Task: estimate the HSE result for rhombohedral ordered In0.4Ga0.4Al0.2As in R3m (R3m ordering, 14% unlike pairs).
Answer: calculated band gap 0.81 eV

Q: What does HSE06@PBE give for monoclinic Cd2 La1 Na1 P4 Zn2 in Pm (ε = +3% along [010], all other strain components zero)?
A: The calculated band gap is 1.18 eV.

Q: What does HSE06@PBE give for monoclinic ordered Ge0.5Si2.5N4 in Pm ((001) in-plane biaxial strain of -2%)?
A: The calculated band gap is 5.75 eV.

Task: estimate the PW91 result for hexagonal Re1 Se4 Ta1 in P-6m2.
Answer: calculated band gap 0.00 eV

Q: What does PBE0 give for orthorhombic lithium thiophosphate in Pmn21?
A: The calculated band gap is 4.66 eV.

Q: What does HSE give for trigonal As1 Be2 I1 in P3m1?
A: The calculated band gap is 1.99 eV.

Q: What does DFT-LDA give for tetragonal sodium niobate in P4/mbm?
A: The calculated band gap is 1.67 eV.
In the lab, NaNbO3 (Pbcm) shows a band gap of 3.4 eV (photoconductivity).

Task: estimate the GGA-PBE result for orthorhombic Au2 Hf2 N3 P1 Rb2 in Fmm2.
Answer: calculated band gap 0.73 eV

Q: What does HSE06@PBE give for Ge3Si3N8 in C2 (+3% shear strain between [010] and [001])?
A: The calculated band gap is 4.60 eV.

Task: estimate the HSE03 result for tetragonal Ba2 O6 Sn1 Zr1 in P4/mmm (P4/mmm ordering, 33% unlike pairs).
Answer: calculated band gap 3.32 eV
Experimentally, BaZr0.5Sn0.5O3 (alloy, Pm-3m) has a band gap of 4.2 eV (UV-vis diffuse reflectance at room temperature).

Task: estimate the PBE0@PBE result for tetragonal calcium stannate in P4mm.
Answer: calculated band gap 4.28 eV
Experimentally, CaSnO3 (orthorhombic perovskite) has a band gap of 4.4 eV.

Task: estimate the HSE06+D3(BJ) result for a 2D slab of bismuth tellurochloride (uniaxial Δa/a0 = -0.8%, with a the shortest lattice vector).
Answer: calculated band gap 2.50 eV

Task: estimate the GGA-PBEsol result for orthorhombic Pt1 Si1 Ti1 in Pnma ((010) in-plane biaxial strain of -1%).
Answer: calculated band gap 0.00 eV

Task: estimate the HSE06@PBE result for orthorhombic ordered Sr0.5Ca1.5ZnN2 in Amm2.
Answer: calculated band gap 1.76 eV

Q: What does WC give for Cr4TiCN4 in P3m1?
A: The calculated band gap is 0.00 eV.

Q: What does HSE give for cubic O6 Sc1 Sn2 Ta1 in Fm-3m (at 20 GPa)?
A: The calculated band gap is 2.65 eV.

Task: estimate the optB88-vdW result for trigonal ordered W0.5Mo0.5SSe in P3m1.
Answer: calculated band gap 0.84 eV
In the lab, W0.5Mo0.5SSe (alloy, P63/mmc) shows an optical gap of 1.74 eV (nanostructure, UV-Vis absorbance).

Q: What does PBE+D3(BJ) give for rhombohedral I6 In1 Sb1 in R3 (fixed BiSbI6 cell)?
A: The calculated band gap is 1.48 eV.

Task: estimate the r²SCAN result for monoclinic Nb1 Se2 Te2 Ti1 in Pm.
Answer: calculated band gap 0.00 eV

Q: What does GGA-PBE give for trigonal S2 Ta1 Te2 W1 in P3m1?
A: The calculated band gap is 0.00 eV.

Task: estimate the GGA-PBEsol result for aluminum nitride ((11-20) in-plane biaxial strain of -4.5%).
Answer: calculated band gap 4.14 eV
When unstrained AlN (2H, P63mc) is measured, the band gap is 6.2 eV (300 K).

Q: What does RPBE give for trigonal Co2 Mg1 O3 in P3m1 (at 16 GPa)?
A: The calculated band gap is 0.00 eV.

Q: What does HSEsol give for AgCu2Al3O6 in C2/m?
A: The calculated band gap is 3.21 eV.

Q: What does r²SCAN give for monoclinic C1 Ge4 Si3 in Cm ((001) biaxial strain, ε∥ = -3.6%, ε⊥ = 0)?
A: The calculated band gap is 0.00 eV.

Task: estimate the HSE06@PBE result for orthorhombic Nb1 O5 Ta1 in Pmc21 (uniaxial strain ε = +1.5% along [010]).
Answer: calculated band gap 4.54 eV

Q: What does LAK give for rhombohedral C1 Hf1 N1 Zr1 in R3m (fixed HfTaCN cell)?
A: The calculated band gap is 0.00 eV.

Task: estimate the GGA-PBE result for orthorhombic Co4 Pd1 in Cmcm (uniaxial strain ε = -1.5% along [100]).
Answer: calculated band gap 0.00 eV

Q: What does GGA-PBEsol give for monoclinic Si1 Sn11 in Cm?
A: The calculated band gap is 0.00 eV.

Q: What does HSE06@PBE give for rhombohedral ordered LiTa0.5Nb0.5S3 in R3 ((0001) biaxial strain, ε∥ = +2%, ε⊥ = 0)?
A: The calculated band gap is 1.90 eV.

Q: What does LAK give for monoclinic ordered ZnSe0.5Te0.5 in Pm (Pm ordering, 44% unlike pairs)?
A: The calculated band gap is 1.55 eV.
Experimentally, ZnSe0.5Te0.5 (alloy, F-43m) has a band gap of 2.12 eV.

Q: What does HSE give for gallium nitride?
A: The calculated band gap is 2.76 eV.
When GaN (P63mc) is measured, the band gap is 3.4 eV (bulk).

Task: estimate the HSE06@PBE result for monoclinic Mg1 O4 Si1 Zn1 in C2/m (ε = -3% along [010], all other strain components zero).
Answer: calculated band gap 5.55 eV